Computed values

PET-OMAD-S (machine-learned potential) run on CoAgTe₄ (space group No. 10), at 1 gigapascals finished: wavenumber of the lowest-lying optical phonon at the Brillouin zone centre (negative if imaginary) = 62.55 cm⁻¹
LAK run on Ir₄Cu₅Pd (space group No. 10) (remark: doubtful: it includes the strain energy of another functional's geometry) finished: ΔH_mix relative to Ir₂Pd₃ (R3̄m) and Ir₂Cu₃ (R3̄m) = -36.52 meV atom⁻¹
vdW-DF3-opt1 run on HfTi₂Te₆ (space group No. 162) finished: ΔEf = -0.75 eV per atom
DFT (PBEsol) run on TiNbAl2 (space group Pmn21) finished: ΔEf = -0.33 eV per atom
DFT (PBEsol) run on EuZnSi (space group No. 194) finished: average volume per atom = 20.8 Å^3/atom [experiment: volume = 23.02 Å³/atom (diffraction)]
r2SCAN+SOC run on ZnHfBi (space group No. 129) finished: N(E) within ~0.2 eV of EF = 0.427 states/eV per atom
PBEsol+D3(BJ) run on wurtzite zinc telluride (space group No. 186), +1% isotropic strain within the (112̄0) plane (remark: without LO-TO splitting) finished: highest phonon wavenumber at q = 0 (without LO–TO splitting) = 199 cm⁻¹ [experiment: unstrained ZnTe (zinc blende, F-43m): highest zone-centre phonon = 177 cm⁻¹ (single crystal, 300 K, off-resonance Raman)]
HSE06+BSE run on CaHfSi2O7 (space group C2) finished: lowest direct exciton binding energy = 1.059 eV, lowest bright exciton energy = 6.057 eV, n at 589 nm including e–h interaction = 1.836
optB88-vdW run on GeIBr₂ (space group No. 12), at 8 gigapascals finished: wavenumber of the lowest-lying optical phonon at the Brillouin zone centre (negative if imaginary) = 44.45 cm⁻¹
PBEsol+DMFT run on MnCoRhSn (space group No. 47) finished: maximum long-time d-shell magnetic moment in the paramagnetic phase = 3.733 μ_B, max. d-shell μ_inst = 3.855 μ_B
SG4 run on Al₃B₃As₄Sb₂ (space group No. 156) finished: VRH shear modulus G = 39.49 GPa, VRH Young's modulus = 102.2 GPa, elastic stiffness coefficient c11 = 131.7 GPa, elastic stiffness coefficient c12 = 43.47 GPa, elastic stiffness coefficient c13 = 53.43 GPa, elastic stiffness coefficient c33 = 195.4 GPa
HSE06 hybrid DFT run on Sr₂Ag₄AlPbGe₂ (space group No. 5) finished: computed bandgap energy = 0.00 eV
DFT (PBEsol) run on NaAsS₂ (space group No. 9) finished: average volume per atom = 22.7 Å^3/atom [experiment: NaAsS2 (P21/c): volume = 23.13 Å³/atom (diffraction)]
DFT (PBEsol) run on TaWZr₂C₄ (space group No. 10) finished: average volume per atom = 11.5 Å^3/atom
DFT-LDA run on KAgO₂ (space group No. 47) finished: computed bandgap energy = 0.61 eV
SevenNet-0 (machine-learned potential) run on Y4N3 (space group I4/mmm) finished: average volume per atom = 17.3 Å^3/atom
DFT (PBEsol) run on ZnS (space group P42/mnm) finished: ΔEf = -0.78 eV per atom [experiment: ZnS (sphalerite, F-43m): formation enthalpy = -202.9 kJ/mol (298 K)]
DFT (PBEsol) run on BaPd3Ga2 (space group P6/mmm) finished: length of lattice vector a = 5.713 Å, unit-cell parameter c = 3.966 Å, density = 8.828 g cm⁻³, mean nearest-neighbor separation = 2.699 Å
DFT (PBEsol) run on tellurium(VI) oxide (TeO₃) (space group No. 167), -4.5% biaxial (112̄0) strain at constant perpendicular cell length finished: wavenumber of the lowest-lying optical phonon at the Brillouin zone centre (negative if imaginary) = 199.9 cm⁻¹, mean electronic dielectric constant ε∞ = 5.063, direction-averaged n(0) = 2.250
PET-OMat-S (machine-learned potential) run on Al₄NAs₂P (space group No. 160) finished: elastic stiffness coefficient c44 = 34.71 GPa, polycrystalline Poisson's ratio ν (Hill average) = 0.328, empirical Vickers hardness estimate = 4.781 GPa, longitudinal acoustic velocity (polycrystalline average) = 6.179 km s⁻¹, isotropic aggregate VS = 3.123 km s⁻¹, θD from the mean sound velocity = 388.2 K
r2SCAN+SOC run on Mg₃TaN₃ (space group No. 63), -2% isotropic strain within the (100) plane finished: average volume per atom = 12.8 Å^3/atom
DFT (PBEsol) run on Sr₂IrCu (space group No. 160) finished: wavenumber of the lowest-lying optical phonon at the Brillouin zone centre (negative if imaginary) = 82.76 cm⁻¹
r2SCAN meta-GGA run on SrNa₆F₈ (space group No. 148), fixed SrAg₆F₈ cell finished: mean nearest-neighbor separation = 2.251 Å, average Na-site bond length (7 nearest neighbors) = 2.597 Å
PBEsol0 run on nickel orthogermanate (Ni₂GeO₄) (space group No. 227), -1% isotropic strain within the (001) plane finished: wavenumber of the lowest-lying optical phonon at the Brillouin zone centre (negative if imaginary) = 172.6 cm⁻¹